Simulation summary

Zr2Ni in I4/mcm, at 3 GPa by r²SCAN -> cell volume per atom 18 Å3/atom [experiment: Zr2Ni (I4/mcm) at ambient pressure: volume 18.47 Å³/atom (diffraction)]
tetragonal TiSnS₄ in I4̄, No. 82 by PBE -> cell volume per atom 29 Å3/atom
tetragonal Cd₃STe₂ in I4̄m2, No. 119 by PET-OMAD-S (machine-learned potential) -> c44 19.16 GPa, νH 0.358, speed of sound (longitudinal, polycrystalline) 3.354 km s⁻¹, transverse wave speed cT in a polycrystalline solid 1.575 km s⁻¹, Debye temperature ΘD from the average sound velocity 168.4 K
rutile tin dioxide by vdW-DF-cx (remark: doubtful: the gap is so narrow that the bands may be inverted) -> me* 0.12 m₀ [experiment: electron mass 0.3 m_e (density-of-states)]
ZnTe in F-43m, at 2 GPa by LAK -> calculated band gap 1.9 eV [experiment: ZnTe (zinc blende, F-43m) at ambient pressure: band gap 2.25 eV]
cubic ordered K₀.₇₅Li₀.₂₅F in Pm3̄m, No. 221 by PBEsol (remark: doubtful: the cell and its end members may not have kept one structure) -> mixing energy relative to LiF and KF in the Fm3̄m structure 160.9 meV/atom
NiAs-type CuSn by PBEsol -> bulk resistivity at room temperature 5 μΩ-cm
hexagonal beryllium (Be) in P6₃/mmc, No. 194 by PBEsol -> cell volume per atom 8 Å3/atom [experiment: volume 8.11 Å³/atom (diffraction)]
SnSiO4 in I-4, -2.4% uniaxial strain along [001] by GLLB-SC (remark: doubtful) -> mh* (harmonic average over directions) 5.158 m₀
B4C3 in R-3m by PBE -> cell volume per atom 6 Å3/atom
cubic perovskite cesium calcium fluoride by PBEsol -> isotropic shear modulus μ (Hill approximation) 29.17 GPa, modulus of elasticity (Hill average) 74.01 GPa, c11 107.1 GPa, c12 26.37 GPa, c44 23.42 GPa [experiment: shear modulus 30.6 GPa (Voigt average of measured elastic constants), C11 102 GPa, C12 25.3 GPa, C44 25.5 GPa]
tetragonal calcium disilicide by PBEsol -> (ρλ)_c 30.66 10⁻¹⁶ Ω m², total-energy difference E − E_R3̄m -7.93 meV/atom